Calculated properties

PET-OMat-S (machine-learned potential) gives Ag3Na3NiO6Zn2 (P31m, #157) (remark: without LO-TO splitting) a maximum zone-center phonon frequency (no LO-TO splitting) of 489 1/cm.
HSE06+BSE predicts that PbTiAs2O8 (P-3) has a median optical transition energy E_med of 6.563 eV.
r2SCAN meta-GGA gives W2RuCo2Si4 (P3m1) a Voigt–Reuss–Hill shear modulus of 93.97 GPa, a polycrystalline Young's modulus (Hill) of 246.2 GPa, a single-crystal elastic constant C11 of 354.1 GPa, a single-crystal elastic constant C12 of 167.2 GPa and a single-crystal elastic constant C13 of 131.4 GPa.
SCAN+rVV10 predicts that Nb2V2Si3 (C2/m) (remark: doubtful: it includes the strain energy of another functional's geometry) has an enthalpy of formation of -0.36 eV per atom.
SevenNet-0 (machine-learned potential) gives Li2MgSn (F-43m, #216) a Voigt–Reuss–Hill shear modulus of 6.11 GPa, a polycrystalline Young's modulus (Hill) of 17.22 GPa, a single-crystal elastic constant C11 of 32.18 GPa, a single-crystal elastic constant C12 of 31.67 GPa, a single-crystal elastic constant C44 of 19.14 GPa and a Poisson's ratio ν_H in the Hill approximation of 0.410.
PET-OMAD-S (machine-learned potential) gives ordered Sc0.75Al0.25N (P2/m, #10) (biaxial ε_∥ = +1.5%, (100) plane) an average volume per atom of 10.7 Å³/atom.
B3PW91 predicts that Be3S3SeSn (Pmm2, #25) has a calculated smallest direct gap of 1.816 eV.
DFT (PBEsol) gives Co3PRh (Pm-3m, #221) a density of 7.805 g cm⁻³, an avg. NN distance r_NN of 2.189 angstrom, a unit-cell edge length a of 4.043 angstrom and a ⟨d_NN⟩ (P site, 6-fold coordination) of 2.022 angstrom.
r2SCAN meta-GGA predicts that triuranium octoxide (Cmmm, #65) has a calculated band gap of 0.23 eV. As measured, U3O8 (Amm2) has a band gap of 1.89 eV (film, UV-vis spectroscopy).
HSE06@PBE gives wolframite InTaO4 (P2/c) a calculated smallest direct gap of 5.625 eV.
DFT (PBEsol) gives CrCuMn2 (Fm-3m, #225) (remark: doubtful) a lowest zone-center optical phonon frequency (negative if imaginary) of 207.0 1/cm.
mBEEF predicts that O9Sr3Ta2Ti (P-3m1, #164) (-0.8% uniaxial deformation along [11-20]) has an electronic DOS in a window of about ±0.4 eV centered on the Fermi energy of 0.231 states/eV per atom, an E(ε) − E(0) of 0.693 meV atom⁻¹ and a uniaxial tensile stress (negative in compression) of -1.924 GPa.
PET-OMAD-S (machine-learned potential) gives MoN3Y (Ama2, #40) an average volume per atom of 14.4 Å³/atom.
rVV10 predicts that F3Kr (P21/c, #14) has an average volume per atom of 16.4 Å³/atom.
r2SCAN meta-GGA predicts that BaO8Se2Tl2 (R-3m, #166) has a Voigt–Reuss–Hill shear modulus of 9.88 GPa, a polycrystalline Young's modulus (Hill) of 27.31 GPa, a single-crystal elastic constant C11 of 50.58 GPa, a single-crystal elastic constant C12 of 39.52 GPa and a single-crystal elastic constant C13 of 28.16 GPa.
HSE06+D3 gives C26H16Se2 (P21/c) a ⟨d_NN⟩ (Se site, 2-fold coordination) of 1.881 angstrom.
HSE03 predicts that AgIn4LiSi2Sr2 (Amm2, #38) has an average volume per atom of 24.3 Å³/atom.
DFT (PBEsol) gives TaSi5CGe5 (P3m1) an average volume per atom of 19.8 Å³/atom.
HSE06+D3(BJ) gives C2H2N2S (Pnma, #62) an average volume per atom of 14.3 Å³/atom.
r2SCAN meta-GGA predicts that Pt3Zn4 (R-3m, #166) has an enthalpy of formation of -0.51 eV per atom.
HSE06 hybrid DFT gives rhombohedral bismuth ferrite (biaxial ε_∥ = -1%, (11-20) plane) a unit-cell edge length a of 5.546 angstrom, a lattice constant c of 13.84 angstrom, a density of 8.387 g cm⁻³, an avg. NN distance r_NN of 2.002 angstrom, a shortest bond length from Bi to its first coordination sphere of 2.237 angstrom and a largest Bi–ligand distance in the first coordination shell of 2.543 angstrom. When unstrained BiFeO3 (R3c) is measured, the density is 8.38 g/cm³ (bulk). When unstrained BiFeO3 (rhombohedral, R3c) is measured, a = 5.578, c = 13.862 Å (powder, XRD Rietveld).
r2SCAN+rVV10 predicts that ordered HfPtS0.5Se3.5 (P3m1, #156) (remark: doubtful: so small a gap may close between the k-points) has a calculated band gap of 0.06 eV.
r2SCAN meta-GGA predicts that Mg3N4PbSr (Cm, #8) has a ⟨d_NN⟩ (Pb site, 4-fold coordination) of 2.191 angstrom.
SevenNet-l3i5 (machine-learned potential) gives Heusler Au2InMn an enthalpy of formation of -0.12 eV per atom.